Pb2SnSTeSe [Imm2]
functional: HSE06
unit-cell parameter a: 7.574 angstrom
b-axis lattice constant: 13.25 angstrom
unit-cell parameter c: 4.343 angstrom
theoretical density: 7.177 g cm⁻³
mean distance to the closest neighbouring atom: 2.963 angstrom
β (conventional cell): 125.0 °

ZrTi<sub>2</sub>Ni<sub>3</sub>Si<sub>3</sub> [P3m1, #156], biaxially strained by +3% in the (0001) plane
functional: r2SCAN
unit-cell parameter a: 4.093 angstrom
unit-cell parameter c: 9.604 angstrom
theoretical density: 5.331 g cm⁻³
mean distance to the closest neighbouring atom: 2.387 angstrom
min. Zr–1NN distance: 2.510 angstrom
maximum distance from Zr to its first-shell neighbors: 2.514 angstrom

Al<sub>3</sub>BN<sub>2</sub>P<sub>2</sub> [P-4m2, #115]
functional: r2SCAN
unit-cell parameter a: 3.320 angstrom
unit-cell parameter c: 9.325 angstrom
theoretical density: 2.937 g cm⁻³
mean distance to the closest neighbouring atom: 1.956 angstrom

BiIn<sub>2</sub>SbTe<sub>6</sub> [Pm, #6], biaxially strained by -3% in the (001) plane
functional: r²SCAN+D3(BJ)
unit-cell parameter a: 7.212 angstrom
b-axis lattice constant: 4.171 angstrom
unit-cell parameter c: 10.80 angstrom
theoretical density: 6.950 g cm⁻³
mean distance to the closest neighbouring atom: 2.937 angstrom
min. In–1NN distance: 2.844 angstrom

alpha-BaHfP<sub>2</sub>O<sub>8</sub>, uniaxial strain ∥ [001]: +0.75%
functional: r2SCAN
unit-cell parameter a: 8.531 angstrom
b-axis lattice constant: 5.303 angstrom
unit-cell parameter c: 7.950 angstrom
theoretical density: 4.679 g cm⁻³
mean distance to the closest neighbouring atom: 1.681 angstrom
min. P–1NN distance: 1.512 angstrom

LaYO<sub>2</sub> [R-3m, #166]
functional: r2SCAN
unit-cell parameter a: 3.853 angstrom
unit-cell parameter c: 19.49 angstrom
theoretical density: 5.163 g cm⁻³
mean distance to the closest neighbouring atom: 2.247 angstrom
min. Y–1NN distance: 2.173 angstrom
maximum distance from Y to its first-shell neighbors: 2.173 angstrom

NbO [Pm-3m], at 7.5 GPa
functional: r2SCAN
unit-cell parameter a: 4.179 angstrom
theoretical density: 7.433 g cm⁻³
mean distance to the closest neighbouring atom: 2.090 angstrom
min. O–1NN distance: 2.090 angstrom
maximum distance from O to its first-shell neighbors: 2.090 angstrom
ΔV/V: -2.684 %
experiment: NbO (Pm-3m) at ambient pressure: a = 4.21 Å (diffraction), density 7.3 g/cm³ (X-ray)

Ni5SbTe2 [I4/mmm], at 4 GPa
functional: r²SCAN+rVV10
unit-cell parameter a: 3.710 angstrom
unit-cell parameter c: 18.45 angstrom
theoretical density: 8.770 g cm⁻³
mean distance to the closest neighbouring atom: 2.493 angstrom
min. Sb–1NN distance: 2.557 angstrom
maximum distance from Sb to its first-shell neighbors: 2.623 angstrom

Ir2PdZn3 [Cmmm]
functional: r2SCAN
unit-cell parameter a: 4.230 angstrom
b-axis lattice constant: 12.69 angstrom
unit-cell parameter c: 3.043 angstrom
theoretical density: 13.97 g cm⁻³
mean distance to the closest neighbouring atom: 2.597 angstrom

MgZn<sub>2</sub>O<sub>3</sub> [I-4m2, #119], biaxially strained by -2% in the (001) plane
functional: r2SCAN
unit-cell parameter a: 3.172 angstrom
unit-cell parameter c: 13.97 angstrom
theoretical density: 4.798 g cm⁻³
mean distance to the closest neighbouring atom: 1.963 angstrom
min. O–1NN distance: 1.954 angstrom
maximum distance from O to its first-shell neighbors: 1.976 angstrom

LaSeO<sub>3</sub>F [P-1, #2]
functional: r2SCAN
unit-cell parameter a: 4.693 angstrom
b-axis lattice constant: 6.800 angstrom
unit-cell parameter c: 7.403 angstrom
theoretical density: 4.047 g cm⁻³
mean distance to the closest neighbouring atom: 1.911 angstrom
average distance between Se and its 3 nearest neighbours: 1.704 angstrom

BeZn<sub>2</sub>Se<sub>2</sub>Te [P3m1, #156]
functional: HSE06
unit-cell parameter a: 4.016 angstrom
unit-cell parameter c: 9.822 angstrom
theoretical density: 5.147 g cm⁻³
mean distance to the closest neighbouring atom: 2.381 angstrom

NiB [Pnma]
functional: PBEsol
unit-cell parameter a: 5.421 angstrom
b-axis lattice constant: 2.959 angstrom
unit-cell parameter c: 3.922 angstrom
theoretical density: 7.337 g cm⁻³
mean distance to the closest neighbouring atom: 1.947 angstrom
experiment: NiB (CrB type, Cmcm): density 7.13 g/cm³

SbS<sub>2</sub> [C2/m, #12], biaxially strained by +1% in the (001) plane
functional: r²SCAN+D3(BJ)
unit-cell parameter a: 13.81 angstrom
b-axis lattice constant: 3.962 angstrom
unit-cell parameter c: 5.476 angstrom
theoretical density: 4.367 g cm⁻³
mean distance to the closest neighbouring atom: 2.318 angstrom
min. S–1NN distance: 2.062 angstrom

AgCu<sub>2</sub>SbTe<sub>4</sub> [I-42m, #121], external pressure of 4 GPa
functional: r2SCAN
unit-cell parameter a: 6.082 angstrom
unit-cell parameter c: 11.94 angstrom
theoretical density: 6.520 g cm⁻³
mean distance to the closest neighbouring atom: 2.565 angstrom
min. Te–1NN distance: 2.508 angstrom
maximum distance from Te to its first-shell neighbors: 2.768 angstrom

Cs<sub>2</sub>RbRhF<sub>6</sub> [R-3, #148]
functional: PBEsol
unit-cell parameter a: 6.523 angstrom
unit-cell parameter c: 15.83 angstrom
theoretical density: 4.854 g cm⁻³
mean distance to the closest neighbouring atom: 2.278 angstrom